Simulation summary

t-ZrO2, P at the O position (PO), site fraction 1/16 / r²SCAN / total spin magnetic moment of the cell: 1 μ_B / max. atomic spin moment ms: 0.280 μ_B
(1 1 0) FeCoB surface (Fmmm), slab thickness = 3.6 Å / GGA-PBEsol (remark: doubtful) / D(E) averaged from about 0.2 eV below to about 0.2 eV above EF: 0.836 states/eV per atom
PdNiInSb, film with its surfaces parallel to the (100) planes, ≈7-Å-thick layer with the outermost In substituted by Au, indices in the ordered crystal's lattice basis / r²SCAN / D(E) averaged from about 0.2 eV below to about 0.2 eV above EF: 0.594 states/eV per atom
Pt (Fm-3m) / GGA-PBEsol / mean atomic volume: 15.0 Å³ per atom [measured: volume 15.08 Å³/atom (diffraction)]
Cu, film with its surfaces parallel to the (0001) planes, ~15 Å thick, outermost Cu replaced by Au / GGA-PBEsol / D(E) averaged from about 0.2 eV below to about 0.2 eV above EF: 0.311 states/eV per atom
(10-10) MgSiN2 surface (R-3m), slab thickness = 4.1 Å / GGA-PBEsol / mean nearest-neighbour distance: 1.823 Å / film thickness (nucleus to nucleus): 4.167 Å / minimum distance between any two atoms: 1.664 Å
half-Heusler YNiBi, neutral Ni on the Y site (NiY), 24-atom simulation cell / HSE / total spin magnetic moment of the cell: 3 μ_B / max. atomic spin moment ms: 1.076 μ_B
Hf2SnPtS8 (P2/m) / LDA / calculated width of the largest electronic gap close to EF: 0.582 eV / calculated electronic gap between occupied and empty levels: 0.582 eV
Au (Fm-3m) / SCAN / D(E) averaged from about 0.4 eV below to about 0.4 eV above EF: 0.296 states/eV per atom / orientationally averaged unscreened plasma frequency: 9.053 eV / bulk resistivity × MFP, directional mean: 8.453 10⁻¹⁶ Ω m² [measured: plasma energy 9.06 eV (Drude fit to measured dielectric function)]
Cd3HgTeS3 (Cm) / GGA-PBEsol / heat of formation: -0.43 eV per atom
ZrSnSe2Te2 (Pm) / PBE+D3(BJ) / mean spacing of neighbouring layers: 6.436 Å
Ag2FeNi3O8 (R-3m) / PBE+U (remark: doubtful) / D(E) averaged from about 0.4 eV below to about 0.4 eV above EF: 0.553 states/eV per atom / spin polarization P close to the Fermi level: 85.99 %
Ge4H, isolated sheet, H → F in the outermost H layer / GGA-PBE / workfunction: 6.99 eV
(11-20) AgBiPI surface (R3m), slab thickness = 6.1 Å / GGA-PBEsol / mean nearest-neighbour distance: 2.619 Å / film thickness (nucleus to nucleus): 4.933 Å / minimum distance between any two atoms: 2.292 Å
(1 1 0) Ca3SnH2 surface (Cmcm), slab thickness = 6.9 Å / PET-OMat-S (machine-learned potential) / surface energy per unit area: 0.57 J m⁻²
Fe2CoMn (P4/mmm), (110) surface, 3.9 Å film / r²SCAN / workfunction: 4.93 eV